Calculated properties

Compound  Symmetry  Case  Functional  Remark  Result  observed
3R-tantalum disulfide  -  two-dimensional (2D) nanosheet, 2L  r2SCAN+D3(BJ)  -  density of states within about 0.2 eV of the Fermi energy 0.753 states/eV per atom  -
Ta5NbC3  P1  V_Ta^0 (site 2 of 5), 36 atoms/cell  DFT (r2SCAN)  -  average outward displacement of the defect's nearest neighbors 0.065 Å; displacement d_max of the most displaced host atom 0.089 Å  -
GeSi5N8  I-4  Ga_Si (site 2 of 2), 1/10 substitution  GFN1-xTB (tight binding)  -  calculated largest gap near E_F 3.489 eV; calculated gap between the highest occupied and lowest unoccupied levels 0.000 eV  -
HfZrCu2Si4  P4mm  -  DFT (PBE)  -  unit cell dimension a 3.699 Å; unit cell dimension c 9.036 Å  -
ZrWC2  P-6m2  -  DFT (PBEsol)  -  ΔH_f -0.16 eV atom⁻¹  -
YZrCl2  R3m  -  PBE+D3(BJ)  -  lowest zone-center optical phonon frequency (negative if imaginary) 77.90 cm-1  -
hexagonal GST124  -  -  DFT (PBE)  doubtful  density of states within about 0.2 eV of the Fermi energy 0.315 states/eV per atom  -
B1 rubidium fluoride  -  O_F, 1/16 substitution  DFT (PBEsol)  -  net magnetic moment of the simulation cell (spin only) 1 μB; largest local spin magnetic moment μ_spin 0.918 μB  -
rutile-type rhodium dioxide  -  F_O, 1/16 substitution  DFT (PBE)  -  ΔE_sub -0.64 eV  -
Sn4InSb3Se10  Pm  -  revPBE  doubtful: it includes the strain energy of another functional's geometry  ΔH_f -0.29 eV atom⁻¹  -
ZrCl4 (zirconium tetrachloride)  P2/c  -  PBE+D3(BJ)  -  ρ_calc 2.808 g cm⁻³; mean distance to the closest neighbouring atom 2.395 Å; unit cell dimension a 6.323 Å; lattice parameter b 7.408 Å; unit cell dimension c 6.208 Å; β (conventional cell) 108.6 degrees  density 2.8 g/cm³ (298 K), a = 6.361, b = 7.407, c = 6.256 Å (X-ray diffraction, on the paper's own axes)
Ta3Nb  Fm-3m  -  DFT (PBEsol)  -  density of states within about 0.4 eV of the Fermi energy 1.298 states/eV per atom; G_H 64.45 GPa; isotropic Young's modulus in the Voigt–Reuss–Hill (VRH) scheme 174.7 GPa; maximum zone-centre vibrational frequency of the computational cell 191.3 cm-1; enthalpy of mixing ΔH_mix with respect to pure Im-3m tantalum and Im-3m niobium -0.755 meV atom⁻¹; Poisson's ratio (Hill) 0.356  -
LiCrSSe  R3m  (11-20) face, 5.4 Å thin film  DFT (r2SCAN)  -  largest local spin magnetic moment μ_spin 3.353 μB  -
TaNb3AsP3  Cm  -  DFT (PBE)  without LO-TO splitting  highest-frequency Γ mode without LO–TO splitting 388 cm-1  -
Cs2BrI  P4/mmm  (110) face, 15.5 Å thin film  PBE+SOC  -  valence band maximum below the vacuum level 4.85 eV  -
SiGe  Pm  Ge_i^0, 32 atoms/cell  DFT (PBE)  -  displacement d_max of the most displaced host atom 0.153 Å  -